* ZrAgKTe<sub>3</sub> (P2<sub>1</sub>/m): HSE06 theoretical band gap 0.58 eV
* Mo<sub>2</sub>K<sub>2</sub>O<sub>7</sub> (P-1): HSE06 theoretical band gap 4.87 eV
* MgCa<sub>2</sub>Si<sub>2</sub>O<sub>7</sub> (P-42<sub>1</sub>m): HSE06 theoretical band gap 6.28 eV [expt.: optical gap 7.0 eV (roughly, between 10 K and room temperature, from the excitation spectra of Eu²⁺)]
* GeSb2Te4 (R3m): HSE06+D3 (remark: without spin-orbit coupling) theoretical band gap 0.20 eV
* W<sub>2</sub>Sr<sub>3</sub>O<sub>9</sub> (R-3c): HSE06 theoretical band gap 4.20 eV
* Na2TeO3 (P21/c): an optimally tuned hybrid with spin-orbit coupling theoretical band gap 5.42 eV
* AlMg<sub>2</sub>AgS<sub>4</sub> (I-42m): HSE06 theoretical band gap 3.58 eV
* Ga<sub>4</sub>CdSb<sub>4</sub>S (R3m): HSE06 theoretical band gap 0.71 eV